At the SevenNet-0+D3(BJ) (machine-learned potential) level, CsSrI3 (space group Pm-3m) shows an isotropic aggregate VP of 2.296 km/s, a polycrystalline transverse sound velocity of 1.111 km/s and a Debye temperature ΘD from the average sound velocity of 99.83 K.
At the PBEsol level, Li2PbZrSe4 (space group No. 25) (at the lattice parameters of Li2PbTiSe4) shows a mean nearest-neighbour distance of 2.649 Å and a ⟨d⟩ from the Zr site to its 6 NNs of 2.658 Å.
At the PBE level, AgAsO3 (space group C2/c) (+3.6% shear strain between [100] and [010]) shows a lowest optical phonon frequency at Γ (imaginary shown as negative) of 33.60 cm-1.
At the PBEsol level, SiC (space group No. 25) (biaxial ε∥ = +4.5%, (100) plane) shows a volume of 11.2 Å3/atom. When unstrained SiC (R3m) is measured, the volume is 10.35 Å³/atom (diffraction).
According to PBE, Ge2ZrSiO6 (space group No. 123) (at the lattice parameters of Ge2ZrTiO6) has a mean nearest-neighbour distance of 2.040 Å and a ⟨d⟩ from the Si site to its 6 NNs of 1.912 Å.
At the PET-OMat-S (machine-learned potential) level, BaPd2P2 (space group P4/mmm) shows a volume of 21.3 Å3/atom.
At the optB88-vdW level, CoNi2Mn (space group No. 10) (remark: doubtful: it includes the strain energy of another functional's geometry) shows a formation energy of 0.04 eV/atom.
At the PBE level, CsTlCl3 (space group Fm-3m) shows an electron band mass of 0.30 m_e.
At the LDA level, In2CuSn (space group No. 164) (remark: doubtful) shows an avg. Fermi velocity vF of 8.659 10⁵ m/s.
According to GFN1-xTB (tight binding), wurtzite AlP (biaxial ε∥ = +1%, (0001) plane) has a strain-induced change in total energy of 2.032 meV atom⁻¹ and a ⟨σ∥⟩ (tension positive) of 1.448 GPa.
At the PBE level, AuTe2I (space group No. 51) (biaxial ε∥ = -1%, (001) plane) shows a strain-induced change in total energy of 0.926 meV atom⁻¹ and a ⟨σ∥⟩ (tension positive) of -0.506 GPa.
At the PBEsol level, NbMo (space group No. 65) (biaxial ε∥ = +1.5%, (100) plane) shows a lowest optical phonon frequency at Γ (imaginary shown as negative) of 189.7 cm-1.
At the GW (G0W0@PBE) level, ZnSe (biaxial ε∥ = +1%, (001) plane) shows a theoretical minimum direct band gap of 2.268 eV. In the lab, unstrained ZnSe (F-43m) shows a band gap of 2.7 eV (bulk).
According to PBE+D3(BJ), LaAl4 (space group No. 139) has an average DOS within approximately ±0.2 eV of the Fermi level of 0.495 states/eV per atom.
At the PBE+D3(BJ) level, ordered BaHg0.5Cd0.5O2 (space group No. 123) shows an average DOS within approximately ±0.2 eV of the Fermi level of 0.150 states/eV per atom.
At the PBEsol level, WMoN2 (space group P63/mmc) shows an average DOS within approximately ±0.2 eV of the Fermi level of 0.336 states/eV per atom.
According to r2SCAN, Zn2As2O7 (space group No. 12) (-1% strain applied along the [010] axis) has an electron band mass of 0.31 m_e.
According to PBE, K2CuSb (space group No. 63) has an electron band mass of 0.42 m_e.
At the PBE+U level, ordered ZnS0.5Se0.5 (space group No. 156) shows a volume of 21.5 Å3/atom.
At the Tersoff (force field) level, ordered Ge0.25Si0.75 (space group No. 6) (biaxial ε∥ = -4.5%, (001) plane) shows a volume of 19.3 Å3/atom.
According to PBEsol, Ir2CoAl (space group P3m1) has an average DOS within approximately ±0.2 eV of the Fermi level of 1.121 states/eV per atom, an avg. Fermi velocity vF of 2.693 10⁵ m/s, a spin polarisation in the vicinity of the Fermi level of -7.56 %, a largest local magnetic moment (spin contribution) of 1.049 μB, a direction-averaged Drude plasma frequency of 4.907 eV and a free-carrier plasma energy in the ab plane of 5.234 eV.
According to rev-vdW-DF2, CdSnO2 (space group No. 99) has a volume of 17.4 Å3/atom.
At the PBEsol level, beta-Ti shows an average DOS within approximately ±0.2 eV of the Fermi level of 2.158 states/eV per atom, an avg. Fermi velocity vF of 3.088 10⁵ m/s, a direction-averaged Drude plasma frequency of 6.171 eV, an orientationally averaged ρλ figure of merit of 4.572 10⁻¹⁶ Ω m² and an energy with respect to the hexagonal close-packed structure of 102.8 meV atom⁻¹. When Ti (P63/mmc) is measured, the plasma energy is 2.52 eV (Drude fit by eye to infrared optical constants).
According to MACE-MPA-0 (machine-learned potential), CdZn7O8 (space group Amm2) has a formation energy of -1.50 eV/atom.
According to PBEsol, MgZn6O7 (space group No. 12) (-1.2% strain applied along the [010] axis) has a longest Zn–neighbour distance in the first coordination sphere of 2.161 Å and an average transverse strain of 0.377 %.
According to RPBE, HfP (space group No. 194) (at the lattice parameters of TiP) (remark: doubtful: the average over energy may be far from the value at the Fermi level itself, and can even change the other way) has an average DOS within approximately ±0.2 eV of the Fermi level of 0.218 states/eV per atom.
According to HSE06@PBE, InAlPSb (space group Pmm2) (+1.5% uniaxial strain along [100]) has a theoretical minimum direct band gap of 0.954 eV.
At the PBEsol level, W2TeO9 (space group No. 123) shows an average DOS within approximately ±0.4 eV of the Fermi level of 0.177 states/eV per atom.
At the PBEsol level, Mg3CuO4 (space group No. 221) (biaxial ε∥ = -1%, (001) plane) shows an average DOS within approximately ±0.2 eV of the Fermi level of 0.169 states/eV per atom, a strain-induced change in total energy of 2.195 meV atom⁻¹ and a ⟨σ∥⟩ (tension positive) of -3.429 GPa.
At the mBJ level, α-SnCN2H5I3 (space group Amm2) (+3% uniaxial strain along [010], other dimensions held) shows a directional harmonic mean hole mass ⟨1/mh*⟩⁻¹ of 0.149 m_e.
At the PBEsol level, Ru2AsSe (space group No. 25) shows an average DOS within approximately ±0.2 eV of the Fermi level of 0.566 states/eV per atom and an avg. Fermi velocity vF of 3.341 10⁵ m/s.
According to revPBE, P2FeGaO6 (space group No. 160) has a largest local magnetic moment (spin contribution) of 3.938 μB.